We ran DFT-PBE on AuLa (110) in Pm-3m, #221 (5.3 Å thick film) (remark: doubtful: it includes the strain energy of another functional's geometry) and found that its E_surf is 0.89 J/m2.
We ran PBE+D3 on GaB2As3 in Cm, #8 and found that its theoretical widest band gap in the vicinity of the Fermi level is 0.661 eV and its theoretical ε(lowest unoccupied) − ε(highest occupied) is 0.661 eV.
We ran DFT-r2SCAN on Ni3Co3FeMn in P4mm, #99 and found that its a-axis lattice constant is 3.533 Å and its lattice parameter c is 7.154 Å.
We ran DFT-PBEsol on antimony incorporated on the silicon sublattice (site 2 of 2) in HfSiC2 in P3m1, #156 (1 out of 8) and found that its a-axis lattice constant is 3.327 Å, its lattice parameter c is 11.09 Å, its average distance from the dopant site to its 4 nearest neighbors is 2.149 Å and its relative change in volume per atom is 2.634 %.
When a freestanding sheet of BC15 (close dopant pair) is calculated with HSE06+D3(BJ), the IP is 6.38 eV.
When ordered Ge0.5Si0.5O2 (001) in P2_1, #4 (21.4 Å thick film) is calculated with DFT-PBE, the IP is 8.07 eV.
We ran DFT-PBEsol on Al6CuNi3Co2 in Pmm2, #25 and found that its average volume per atom is 11.7 Å^3/atom.
When a (10-11) slab of Ti2O (thickness ≈ 11 Å) is calculated with DFT-PBE, the N(E) within ~0.2 eV of EF is 0.589 states/eV per atom.
We ran DFT-PBE on Fe substituting for Zn in MgCdZnO3 in P3m1 (1 in 4) (remark: doubtful: the moment doesn't fit the electron count, so bands are partly filled on this k-mesh) and found that its net spin magnetic moment per cell is 4.346 μ_B and its maximum site-projected spin moment is 3.703 μ_B.
When a freestanding sheet of Pb4AgO4Cl in P4/n, #85 (2 ML) is calculated with rev-vdW-DF2, the mean nearest-neighbor separation is 2.306 Å, the vertical height h between the lowest and highest atoms is 12.14 Å and the mean spacing of neighbouring layers is 6.287 Å.
Experimentally, SnS2 (P-3m1) has an electron affinity of 4.2 eV. When a sheet of 2H-SnS2 in P-3m1 (4 layers) is calculated with DFT (LDA), the electron affinity χ is 5.69 eV.
When V2CN (110) in P4/mmm, #123 (8.3 Å thick film) is calculated with DFT (LDA), the N(E) within ~0.2 eV of EF is 0.768 states/eV per atom.
In experiments on RbBSe3 (P21/c), the volume is 26.77 Å³/atom (diffraction). When RbBSe3 in P2_1/c, #14 is calculated with SevenNet-l3i5 (machine-learned potential), the average volume per atom is 29.2 Å^3/atom.
We ran DFT (LDA) on rhombohedral Bi (0001) (15.5 Å thick film) and found that its N(E) within ~0.2 eV of EF is 0.133 states/eV per atom.
When CdPSe3 in R-3, #148 is calculated with rVV10, the enthalpy of formation is -0.28 eV/atom.
When ZnPbS2 (11-20) in R3m, #160 (7.8 Å thick film) is calculated with DFT-r2SCAN, the E_surf is 0.31 J/m2.